Formula & Space group & Case & Functional & Remark & Result & measured \\
\hline
RuCo2NiAl4 & P4/mmm & -1.2% biaxial strain in the (100) plane & r2SCAN & - & electronic density of states near the Fermi level (within about 0.2 eV) 0.300 states/eV per atom; spin polarization P close to the Fermi level 19.06 %; largest local magnetic moment (spin contribution) 0.599 Bohr magnetons & - \\
CsCl-type AgLi & Pm$\bar{3}$m, #221 & - & r2SCAN & - & average volume per atom 15.3 A^3/atom & volume 15.90 Å³/atom (diffraction) \\
VTi3Te8 & R-3m & - & PBEsol+DMFT & - & maximum long-time d-shell magnetic moment in the paramagnetic phase 1.554 Bohr magnetons; largest instantaneous d-shell moment m$_{inst}$ 2.335 Bohr magnetons; quasiparticle mass renormalization 2.054 & - \\
Cd1 Pb4 S1 Te6 Zn2 & Cm, #8 & using the Zn$_{2}$CdHg$_{4}$STe$_{6}$ cell parameters & PBEsol & - & computed minimum direct band gap 0.555 eV & - \\
zirconium titanium molybdenum oxide (ZrTiMoO$_{6}$) & Cm, #8 & - & rMS-RPBEl & - & largest local magnetic moment (spin contribution) 1.600 Bohr magnetons & - \\
C1 N4 Sc5 & I4/m, #87 & - & PBEsol & - & electronic density of states near the Fermi level (within about 0.2 eV) 0.306 states/eV per atom & - \\
cesium rubidium manganese oxide (CsRb$_{2}$MnO$_{4}$) & I$\bar{4}$2m, #121 & at a pressure of 1.5 GPa & LDA & - & net magnetization 0.25 Bohr magnetons per atom & - \\
As2 Ga4 N1 Sb1 & R3m, #160 & - & PBEsol & - & electronic density of states near the Fermi level (within about 0.2 eV) 0.142 states/eV per atom & - \\
ZrCo2Sb & P63/mmc & - & AM05 & - & electronic density of states near the Fermi level (within about 0.2 eV) 0.891 states/eV per atom & - \\
Mg-Pt-Zn compound Mg$_{3}$Pt$_{3}$Zn$_{2}$ & Immm, #71 & - & LDA & doubtful: it includes the strain energy of another functional's geometry & formation energy -0.69 eV atom⁻¹ & - \\
Ni-Cu-Al compound Ni$_{2}$CuAl$_{4}$ & C2/m, #12 & - & PET-OMat-S (machine-learned potential) & - & isotropic shear modulus μ (Hill approximation) 45.94 GPa; Young's modulus E in the Hill approximation 121.5 GPa; VRH Poisson's ratio 0.323; longitudinal sound speed in the polycrystalline material 5.929 km s⁻¹; polycrystalline transverse sound velocity 3.033 km s⁻¹; elastic Debye temperature θ$_{D}$ 422.6 K & - \\
Cd4Sn2STe5 & P3m1 & - & WC & - & electronic density of states near the Fermi level (within about 0.4 eV) 0.194 states/eV per atom & - \\
C$_{12}$H$_{12}$CrO$_{6}$ & R3, #146 & at a pressure of 1 GPa & r²SCAN+D3(BJ) & - & lowest optical phonon frequency at Γ (imaginary shown as negative) 81.26 1/cm & - \\
Cs2ScI5 & P4/mmm & - & PBEsol & - & isotropic shear modulus μ (Hill approximation) 4.30 GPa; Young's modulus E in the Hill approximation 11.22 GPa; elastic modulus C$_{11}$ 18.53 GPa; elastic modulus C$_{12}$ 1.73 GPa; elastic modulus C$_{13}$ 4.19 GPa & - \\
hafnium indium nitride (Hf$_{2}$InN) & R$\bar{3}$m, #166 & ε_[11$\bar{2}$0] = +2%, uniaxial & PET-OMat-S (machine-learned potential) & - & E(ε) − E(0) 3.636 meV atom⁻¹; σ$_{uniaxial}$ (tensile > 0) 3.488 GPa & - \\
potassium cadmium magnesium arsenide (KCd$_{2}$Mg$_{2}$As$_{3}$) & R$\bar{3}$m, #166 & - & MACE-MPA-0 (machine-learned potential) & - & lowest optical phonon frequency at Γ (imaginary shown as negative) 48.56 1/cm & - \\